Calculated properties

| formula | space group | system | experimental value | theory | remark | result |
|---|---|---|---|---|---|---|
| TaNbO5 | #10 | - | - | DFT-PBE | - | computed band gap E_g 2.59 eV |
| Cu2HgZn | Pmmm | (110) surface, 6.4 Å film | - | PET-MAD-S 1.6 (machine-learned potential) | - | surface energy 0.92 J/m2 |
| SnZnSe2 | R3m | sheet, 2 layers | - | r2SCAN+D3(BJ) | doubtful | ionization potential (IP) 6.45 eV |
| Y3Al2 | #136 | (100) slab, t_film = 4.1 Å | - | DFT (r2SCAN) | - | density of states within about 0.2 eV of the Fermi energy 1.143 states/eV per atom |
| In3Al2As2Sb3 | #44 | - | - | DFT-PBE | - | Hill-averaged shear modulus G_H 24.48 GPa; polycrystalline Young's modulus (Hill) 62.35 GPa; Poisson's ratio (Voigt–Reuss–Hill average) 0.273; empirical-model Hv 3.697 GPa; polycrystalline longitudinal elastic wave velocity v_l 3.999 km/s; speed of sound (shear waves, polycrystal) 2.234 km/s |
| MoSeTe | #164 | 2D sheet, 2-layer-thick film | - | PBE0@PBE | - | computed band gap E_g 1.68 eV |
| Ti2CSi | #26 | - | - | DFT-PBEsol | - | lowest optical phonon frequency at Γ (imaginary shown as negative) 208.1 cm^-1 |
| geikielite (MgTiO3) | - | (11-20) slab, t_film = 10.1 Å | bulk MgTiO3 (R-3): band gap 3.7 eV (298 K) | DFT-PBEsol | - | computed E_g (direct) 2.957 eV |
| 10H-PbI2 | #156 | 2D sheet, 3-layer-thick film | PbI2 (R-3m): band gap 2.98 eV (film, 1 layer, scanning tunnelling spectroscopy) | HSE06@PBE | - | computed band gap E_g 3.01 eV |
| Ge2SSe | Pmc21 | sheet, 2 layers | Ge2SSe (alloy, Pnma): ionisation energy 5.6 eV (XPS) | DFT (LDA) | doubtful | ionization potential (IP) 4.83 eV |
| Ge2CO2 | #119 | 2D sheet, 3-layer-thick film | - | r2SCAN+D3(BJ) | - | ionization potential (IP) 7.75 eV |
| Nb4Si3C | #221 | - | - | PET-OMAD-S (machine-learned potential) | - | cell volume per atom 15.2 A^3/atom |
| Ga3Al2PSbAs3 | Cm | - | - | PET-OMat-S (machine-learned potential) | - | cell volume per atom 24.3 A^3/atom |
| KRbAgAlF6 | #216 | - | - | HSE06@PBE | - | computed band gap E_g 5.19 eV |
| CoAl3 | #221 | (111) slab, t_film = 8.7 Å | - | DFT-PBEsol | - | average nearest-neighbour interatomic distance 2.560 Å; vertical distance between the film's topmost and bottommost nuclei 6.746 Å; min. internuclear distance 2.501 Å |
| InAl4P3As2 | #8 | neutral antisite Al on the As sublattice (Al(As)) (site 1 of 2), 30-atom host supercell | - | DFT (r2SCAN) | - | mean outward displacement of first-shell atoms from the defect site 0.093 Å; maximum change in position of a host atom 0.150 Å |
| Na2BaCdSb2 | #26 | - | - | PW91 | doubtful: it includes the strain energy of another functional's geometry | E_f -0.63 eV per atom |
| AlIn2GaAsP3 | #8 | - | - | DFT (r2SCAN) | - | average distance between As and its 4 nearest neighbours 2.524 Å; average distance between P and its 4 nearest neighbours 2.470 Å |
| rutile VO2 | - | (100) slab, t_film = 9.2 Å | - | MACE-MPA-0 (machine-learned potential) | - | surface energy 0.78 J/m2 |
| InGaAl3As5 | Cm | - | - | DFT-PBEsol | - | hole effective mass m_h* harmonically averaged over directions 0.346 m_e; Hill-averaged shear modulus G_H 37.01 GPa; polycrystalline Young's modulus (Hill) 93.98 GPa; highest Γ-point phonon frequency of the simulation cell 358.6 cm^-1; E_mix (ref. Ga2Al3As5 and In2Al3As5, both Imm2) 1.832 meV atom⁻¹; Poisson's ratio (Voigt–Reuss–Hill average) 0.270 |
| CsBiF4 | #166 | - | - | SevenNet-0 (machine-learned potential) | - | cell volume per atom 20.3 A^3/atom |
| Ni4As3Bi | #44 | (100) slab, t_film = 9.2 Å | - | DFT (r2SCAN) | - | workfunction 4.75 eV |
| hexagonal perovskite RbNiCl3 | - | neutral Ni vacancy defect (Vac(Ni)), 30-atom host supercell | - | hybrid DFT (HSE06) | - | computed largest eigenvalue gap in the neighborhood of the Fermi level 3.013 eV; computed electronic gap between occupied and empty levels 0.264 eV; total spin moment per cell 8 Bohr magnetons; largest atomic spin magnetic moment 1.587 Bohr magnetons |
| TaNbC2 | P4/mmm | (110) surface, 11.1 Å film | - | DFT-PBEsol | - | surface energy 1.79 J/m2 |
| YSi2 | #191 | - | - | DFT (r2SCAN) | - | density of states within about 0.2 eV of the Fermi energy 0.586 states/eV per atom |
| AgGaNBr | #160 | Ga-site Ge (Ge(Ga)), 1/7 substitution | - | PBE+D3(BJ) | doubtful: it includes the strain energy of another functional's geometry | substitutional energy 1.28 eV |
| Ti2WGe6 | C222 | - | - | PET-MAD-S 1.6 (machine-learned potential) | - | Hill-averaged shear modulus G_H 95.10 GPa; polycrystalline Young's modulus (Hill) 228.5 GPa |
| orthorhombic Ag3Sn | - | (100) slab, t_film = 9.6 Å | - | DFT (r2SCAN) | doubtful | workfunction 4.49 eV |
| VMoN2 | #194 | - | - | DFT (LDA) | - | density of states within about 0.4 eV of the Fermi energy 0.412 states/eV per atom |
| C15 YIr2 | - | neutral Ir vacancy defect (Vac(Ir)), 24-atom host supercell | - | DFT (r2SCAN) | - | mean outward displacement of first-shell atoms from the defect site 0.012 Å; maximum change in position of a host atom 0.053 Å |
| CuGaPCl | I212121 | Zn substituting for Cu, 12.5% Zn | - | DFT-PBEsol | - | a 5.506 Å; unit-cell parameter b 5.615 Å; unit-cell edge length c 10.57 Å; mean dopant-site bond length (CN = 2) 2.295 Å; relative change in mean atomic volume 1.130 % |
| HfSnSSe3 | #156 | neutral S vacancy defect (Vac(S)), pure-element reservoirs, 24-atom supercell | - | PBE+D3(BJ) | - | formation enthalpy 4.34 eV |